Calculated properties

| formula | space group | case | method | remark | result | lab value |
|---|---|---|---|---|---|---|
| Bi₂Sb₄Se₆Te₃ | - | 2D sheet | r2SCAN | - | calculated smallest direct gap 1.169 eV | - |
| CuAu-ordered GaInSb₂ | No. 115 | - | PBEsol | - | energy relative to the R-3m structure -104.4 meV/atom | - |
| Cd2ZnS3 | I-4m2 | - | PW91 | - | bulk modulus 61 GPa | - |
| GeO₄Zr | No. 119 | - | r2SCAN | - | calculated smallest direct gap 3.927 eV | - |
| NbS₅SeW₂ | - | 2D sheet, uniaxial strain of +3% parallel to the shortest primitive vector | PBE | - | calculated band gap 0.00 eV | - |
| AlB₃N₄ | No. 215 | - | PBEsol | - | static permittivity 8.7 | - |
| CdO₃Sn | No. 155 | (11-20) plane strained biaxially by +2% | PBE | - | strain normal to the (11-20) plane -2.000 % | - |
| HfO₄Zr | No. 7 | uniaxial strain ∥ [100]: +0.5% | PBE | - | lattice constant a 5.201 Å; lattice constant b 5.218 Å; lattice constant c 5.363 Å; density 7.729 g/cm³; mean distance to the nearest neighbour 2.092 Å; shortest distance from Zr to its first shell of neighbours 2.056 Å | - |
| AlC₂Cr₄Ga | No. 187 | - | PBE | - | lattice constant a 2.853 Å; lattice constant c 12.62 Å; density 6.139 g/cm³; mean distance to the nearest neighbour 2.136 Å; shortest distance from Al to its first shell of neighbours 2.670 Å; longest distance from Al to its first shell of neighbours 2.853 Å | - |
| O₂Si | No. 152 | (0001) plane strained biaxially by +1.2% | PBEsol | - | energy relative to the unstrained cell 0.873 meV/atom; mean in-plane stress, positive in tension 0.899 GPa | - |
| rutile HfO2 | P42/mnm | started as rutile | r2SCAN | - | density 9.397 g/cm³; mean distance to the nearest neighbour 2.079 Å; lattice constant a 4.817 Å; lattice constant c 3.206 Å; shortest distance from Hf to another atom 2.079 Å | HfO2 (phase not stated): density 10.2 g/cm³ |
| rock salt OSr | No. 225 | 8 GPa | HSE06@PBE | - | calculated band gap 5.00 eV | OSr (NaCl type, Fm-3m) at ambient pressure: band gap 6.0 eV (approximate) |
| C14 Laves phase Fe₂Nb | - | - | MEAM (force field) | - | volume 13.6 Å³ per atom | - |
| CoLiNbO₄ | No. 95 | - | optB88-vdW | doubtful: it includes the strain energy of another functional's geometry | energy of formation -2.24 eV per atom | - |
| RbCdGeAs2 | P-1 | -2.4% uniaxial strain along [100] | PBE | - | volume 28.9 Å³ per atom | unstrained RbCdGeAs2 (P-1): volume 27.30 Å³/atom (173 K, diffraction) |
| Ag₃O₄P | No. 15 | (010) plane strained biaxially by -1% | PET-OMat-S (machine-learned potential) | - | volume 14.4 Å³ per atom | unstrained Ag3O4P (P-43n): volume 13.68 Å³/atom (diffraction) |